DFT results

1. M'-yttrium tantalate, neutral Y-on-Ta antisite, 24-atom cell: GGA-PBE net spin moment of the cell 2 μB, largest spin moment on one atom 0.597 μB
2. Ge3C in P-6m2, (11-20) surface, 9.0 Å film: PET-OMat-S (machine-learned potential) surface energy -0.1 J/m2
3. tin ditelluride in I4_1/amd, No. 141, neutral Cu interstitial, 24-atom cell, Sn-rich: MACE-MPA-0 (machine-learned potential) defect formation energy -0.3 eV
4. CdZrN2 in R-3m, No. 166, substitutional S on the N site, 1 in 14: GGA-PBE (remark: doubtful: it includes the strain energy of another functional's geometry) substitution energy 0.4 eV
5. FeCoB in Fmmm, No. 69, (110) surface plane, 3.6 Å film: GGA-PBEsol mean distance to the nearest neighbour 1.959 Å, distance between the film's outermost nuclei 2.452 Å, shortest distance between two atoms 1.829 Å
6. CdCuF4 in I4/mcm, No. 140: SevenNet-0 (machine-learned potential) volume 13 Å³/atom; vs lab value: volume = 12.21 Å³/atom (293 K, diffraction)
7. Ru2Cl3Br3 in Amm2, No. 38, neutral Br vacancy defect (site 2 of 2), 32-atom cell, from the pure elements: LDA (remark: doubtful: it includes the strain energy of another functional's geometry) defect formation energy 2.8 eV
8. Rb2N2O3SeS2 in Pm, No. 6: AM05 (remark: doubtful: the cell and its end members may not have kept one structure) energy of mixing from Rb2N2O3S3 and Rb2N2O3Se3 in the Pm structure 21.62 meV/atom